How well do first-principles methods describe Bi3Te4O10Cl5 (C2/m)?

### Volume
| source | value | notes |
|---|---|---|
| r2SCAN+rVV10 | 18.45 Å³/atom | calculated |
| measured | 18.85 Å³/atom | 298 K, diffraction |